Li2Ni3(P2O7)2 (P21/c): theory against experiment

Volume. Calculations give 10.68 Å³/atom with r²SCAN+U. Measurements give 10.59 Å³/atom (298 K, diffraction).